MgRu6As4 (P-6m2), neutral Mg-on-As antisite (6-fold site), 33-atom cell | HISS | near-Fermi-level density of states (DOS, window half-width ≈ 0.4 eV) 0.406 states/eV per atom
Ag$_{4}$Ga$_{3}$ (Cm) | DFT-PBEsol | near-Fermi-level density of states (DOS, window half-width ≈ 0.4 eV) 0.291 states/eV per atom
MgTiIrPt (I-4m2) | DFT (r2SCAN) (remark: doubtful: the average over energy may be far from the value at the Fermi level itself, and can even change the other way) | near-Fermi-level density of states (DOS, window half-width ≈ 0.4 eV) 0.324 states/eV per atom
Au$_{5}$Ag (P4/mmm) | MS-B86bl | near-Fermi-level density of states (DOS, window half-width ≈ 0.4 eV) 0.300 states/eV per atom
Sr$_{6}$Ru$_{3}$O$_{14}$ (P3) | r2SCAN+D3(BJ) (remark: not the ground state) | near-Fermi-level density of states (DOS, window half-width ≈ 0.4 eV) 0.234 states/eV per atom | spin polarization around the Fermi energy -96.79 % | largest single-site spin moment (m$_{max}$) 1.736 μB
Pt$_{8}$GaCu$_{7}$ (P2/m), far pair | r2SCAN+SOC | near-Fermi-level density of states (DOS, window half-width ≈ 0.4 eV) 0.455 states/eV per atom
Th3P4-type La$_{3}$Se$_{4}$, point defect Zr$_{La}$, 1 in 12 | DFT (r2SCAN) | near-Fermi-level density of states (DOS, window half-width ≈ 0.4 eV) 0.542 states/eV per atom
Sc3BiC (R-3m) | HSEsol | near-Fermi-level density of states (DOS, window half-width ≈ 0.4 eV) 0.537 states/eV per atom
Ba$_{6}$Ga$_{5}$N (R$\bar{3}$c) | r2SCAN+D3(BJ)+SOC | near-Fermi-level density of states (DOS, window half-width ≈ 0.4 eV) 0.448 states/eV per atom
IrAl$_{3}$ (P6$_{3}$/mmc), point defect As$_{Ir}$, 25% As | optB86b-vdW | near-Fermi-level density of states (DOS, window half-width ≈ 0.4 eV) 0.248 states/eV per atom
Hf$_{6}$CoP$_{2}$ (P31m), point defect Ti$_{Hf}$ (11-fold site), 1 in 36 | hybrid DFT (HSE06) | near-Fermi-level density of states (DOS, window half-width ≈ 0.4 eV) 0.473 states/eV per atom
Ti2ZnSn (I4/mmm), Zr substituting for Ti, 1 in 18 | r2SCAN+D3(BJ)-ATM+SOC | near-Fermi-level density of states (DOS, window half-width ≈ 0.4 eV) 0.702 states/eV per atom
ordered Hf$_{0.2}$Zr$_{0.6}$Ti$_{0.2}$N (I4mm), point defect O$_{N}$ (next to 1 Hf, 1 Ti and 4 Zr), 20% O | DFT-PBEsol | near-Fermi-level density of states (DOS, window half-width ≈ 0.4 eV) 0.375 states/eV per atom
Sr$_{3}$ScIn$_{12}$ (P4/mmm), point defect In$_{Sr}^{0}$ (site 1 of 2), 32-atom cell | mTASK | near-Fermi-level density of states (DOS, window half-width ≈ 0.4 eV) 0.423 states/eV per atom
V$_{2}$MoMn (Fm$\bar{3}$m), point defect Fe$_{Mn}$, 1 in 8 | DFT-PBEsol | near-Fermi-level density of states (DOS, window half-width ≈ 0.4 eV) 0.620 states/eV per atom
AuBiOS (Cmme), neutral Bi-on-S antisite, 32-atom cell | DFT-PBEsol | near-Fermi-level density of states (DOS, window half-width ≈ 0.4 eV) 0.160 states/eV per atom
Mg$_{2}$PtPd (Cmmm) | DFT-PBEsol | near-Fermi-level density of states (DOS, window half-width ≈ 0.4 eV) 0.234 states/eV per atom | Voigt–Reuss–Hill shear modulus 51.98 GPa | E$_{Hill}$ 136.5 GPa | isotropic Poisson ratio (VRH) 0.312
Ti6Ga2C (P4/mmm), neutral Ti vacancy (12-fold site), 36-atom cell | HSEsol | near-Fermi-level density of states (DOS, window half-width ≈ 0.4 eV) 0.632 states/eV per atom
Y2Pt2Pd4B (I4/mmm), neutral B vacancy, 36-atom cell | DFT-PBEsol | near-Fermi-level density of states (DOS, window half-width ≈ 0.4 eV) 0.237 states/eV per atom
MgYAu$_{2}$Zn$_{2}$ (P$\bar{3}$m1), point defect Cd$_{Zn}$, 1 in 12 | HISS | near-Fermi-level density of states (DOS, window half-width ≈ 0.4 eV) 0.347 states/eV per atom
L12 trinickel aluminide | r2SCAN+rVV10 | near-Fermi-level density of states (DOS, window half-width ≈ 0.4 eV) 0.607 states/eV per atom | spin polarization around the Fermi energy -50.65 % | largest single-site spin moment (m$_{max}$) 0.346 μB [experiment: ordered moment 0.075 μB (cubic Cu3Au type (L1_2), for Ni, magnetisation)]
YSc2Al (P4mm), Sn substituting for Al, 1 in 8 | DFT (r2SCAN) | near-Fermi-level density of states (DOS, window half-width ≈ 0.4 eV) 1.123 states/eV per atom
Pd$_{4}$Al$_{7}$Co (Amm2), middle pair | HSEsol | near-Fermi-level density of states (DOS, window half-width ≈ 0.4 eV) 0.345 states/eV per atom | spin polarization around the Fermi energy -5.20 % | net magnetic moment of the simulation cell (spin only) 3.887 μB | largest single-site spin moment (m$_{max}$) 2.069 μB
Ti$_{5}$Ta$_{3}$C$_{4}$ (R3m), point defect Hf$_{Ti}$ (site 1 of 3), 1 in 20 | r2SCAN-L | near-Fermi-level density of states (DOS, window half-width ≈ 0.4 eV) 0.649 states/eV per atom